Simulation summary

[PBEsol] FePt3 (I4/mmm), -0.75% biaxial strain in the (001) plane: mean in-plane stress, positive in tension = -2.341 GPa
[MACE-MPA-0+D3(BJ) (machine-learned potential)] C22H8NiO6S12 (P2_1/c): volume = 14.9 Å³ per atom [experimental value: volume = 14.38 Å³/atom (290 K, diffraction)]
[PBEsol] Nb3Cr3Ge2 (R32): density of states within about 0.2 eV of the Fermi level = 0.537 states/eV per atom
[MACE-MPA-0 (machine-learned potential)] GeO2 (I4/m): volume = 11.9 Å³ per atom [experimental value: GeO2 (P42/mnm): volume = 9.20 Å³/atom (diffraction)]
[PBEsol] Bi2WO6 (Aea2) (remark: doubtful): mean electron effective mass = 1.64 electron masses
[PBEsol] Mg5HgS4Se2 (P3m1), -4.5% biaxial strain in the (11-20) plane, other dimensions held: mean electron effective mass = 0.22 electron masses
[rVV10] C8H5ClN4 (P-1), at 4.5 GPa: volume = 9.0 Å³ per atom [experimental value: C8H5ClN4 (P-1) at ambient pressure: volume = 11.48 Å³/atom (187 K, diffraction)]
[PBEsol+D3] Pb3P4 (P-43m) (remark: doubtful: this method may have relaxed the cell to another structure than the given one): volume = 23.7 Å³ per atom
[HSEsol] CrV3P4 (Pm), -1% biaxial strain in the (001) plane: volume = 12.2 Å³ per atom
[rev-vdW-DF2] InBi2Te4 (R-3m), R-3m order with 20% unlike pairs: volume = 33.6 Å³ per atom
[GLLB-SC] C4Br4S3 (P-1): calculated smallest direct gap = 3.010 eV
[v2-sregTM] HfTi2Se6 (C2/m), -2.4% biaxial strain in the (001) plane, other dimensions held: density of states within about 0.2 eV of the Fermi level = 0.155 states/eV per atom
[PET-MAD-S 1.6+D3(BJ) (machine-learned potential)] YHCl2 (P6_3/mmc), +0.5% uniaxial strain along [1-100]: volume = 19.8 Å³ per atom
[r2SCAN] In3Ga4BSb8 (P3m1), +2.4% uniaxial strain along [11-20]: volume = 30.2 Å³ per atom
[r2SCAN] K5AgO2Po (P4/mmm): elastic Debye temperature = 193.5 K
[PBEsol] Ag3TeSe4 (Cmmm): volume = 21.2 Å³ per atom